- Sn2SiGe3 (P3m1): DFT (LDA) electronic density of states near the Fermi level (within about 0.4 eV) 0.068 states/eV per atom
- NaInTe$_2$ (I4/mcm, no. 140): DFT-PBEsol cell volume per atom 30 Å^3/atom [measured: volume 31.53 Å³/atom (diffraction)]
- titanium monoboride (TiB) (Pnma, no. 62), (001) surface, 6.7 Å slab: DFT (LDA) electron work function 3.9 eV
- ordered Cd$_{0.2}$Zn$_{0.8}$Te (Cm, no. 8), neutral zinc-site vacancy (site 3 of 4), periodic cell with 30 atoms: DFT-PBEsol (remark: doubtful) net spin magnetization integrated over the cell 0.132 μB, largest local magnetic moment (spin contribution) 0.014 μB
- cesium strontium chloride (CsSrCl$_3$) (Cmcm, no. 63): DFT-PBEsol (remark: doubtful: it includes the strain energy of another functional's geometry) ΔH$_f$ -2.3 eV per atom
- RbKBrI (R3m, no. 160), sulfur on the bromine site, 1/7 substitution: DFT (LDA) net spin magnetization integrated over the cell 0.998 μB, largest local magnetic moment (spin contribution) 0.448 μB
- ScTlSe$_2$ (11$\bar{2}$0) surface (R$\bar{3}$m, no. 166), 7.8 Å slab: DFT-PBE conduction band minimum below the vacuum level 3.2 eV
- ordered Si$_{0.5}$Ge$_{0.25}$Sn$_{0.25}$ (11$\bar{2}$0) surface (P3m1, no. 156), hydrogen-terminated film, 4.1 Å thick: DFT-r2SCAN surface energy γ relative to the bulk crystal and gas-phase H$_2$ 0.207 J/m^2
- neodymium cobalt germanide NdCo₂Ge₂ (No. 139): PET-OMat-S (machine-learned potential) (remark: not the ground state) ΔH$_f$ -0.6 eV per atom
- C15 TaV$_2$: r2SCAN+SOC electronic density of states near the Fermi level (within about 0.4 eV) 1.262 states/eV per atom
- Ni2CuAu5 (P2/m): PET-OMat-S (machine-learned potential) ΔH$_f$ 0.1 eV per atom
- Ge$_2$SnN$_4$ (P2$_1$/m, no. 11): PET-MAD-S 1.6+D3(BJ) (machine-learned potential) cell volume per atom 14 Å^3/atom
- CaGaN (P4/nmm), (100) surface, 8.8 Å film: DFT-PBE electron work function 3.1 eV
- Ga$_4$Al$_4$P$_7$As (P3m1, no. 156), germanium on the phosphorus site (site 3 of 7), 14.3% Ge doping: PBE0 (remark: doubtful) net spin magnetization integrated over the cell 0.000 μB, largest local magnetic moment (spin contribution) 0.000 μB
- cadmium selenide (CdSe) (Fm$\bar{3}$m, no. 225), (001) surface, 17.2 Å slab: DFT-PBE calculated band-gap energy 0.0 eV [measured: bulk CdSe (phase not stated): band gap 1.74 eV (bulk, direct)]
- SiCO$_4$ (010) surface (Cc, no. 9), 3.9 Å slab: PBE+D3 E$_{vac}$ − E$_{VBM}$ 8.2 eV
- Sc3In2N5 (Immm), (010) surface, 4.6 Å film: RPBE conduction band minimum below the vacuum level 2.7 eV
- ordered GaP$_{0.25}$Sb$_{0.75}$ (Amm2, no. 38): DFT-PBEsol cell volume per atom 26 Å^3/atom
- YSc$_3$InN$_5$ (R3m, no. 160), oxygen on the nitrogen site (site 5 of 5), 1/20 substitution: DFT-r2SCAN energy of substitution -3.0 eV
- CaIn$_2$ (P6$_3$/mmc, no. 194), scandium on the calcium site, 1/12 substitution: DFT-PBE energy of substitution 0.8 eV
- LaAl$_2$Ge$_2$ (11$\bar{2}$0) surface (P$\bar{3}$m1, no. 164), 6.5 Å slab: DFT-PBEsol electron work function 3.7 eV
- NbMo$_5$ (Cmmm, no. 65): DFT-PBE electronic density of states near the Fermi level (within about 0.2 eV) 0.556 states/eV per atom
- CoPtNi (100) surface (Imm2, no. 44), 6.6 Å slab: DFT-PBE electronic density of states near the Fermi level (within about 0.2 eV) 1.206 states/eV per atom, spin polarisation near the Fermi level -64.94 %, largest local magnetic moment (spin contribution) 2.044 μB
- sodium yttrium sulfide (NaYS$_2$) (R$\bar{3}$m, no. 166), cadmium on the sodium site, 25% Cd doping: PBE0 calculated widest gap in the density of states around E$_F$ 2.725 eV, calculated highest occupied to lowest unoccupied eigenvalue gap 0.000 eV [measured: NaYS2 (R-3m): band gap 4.01 eV (doped, band edge in photoluminescence excitation)]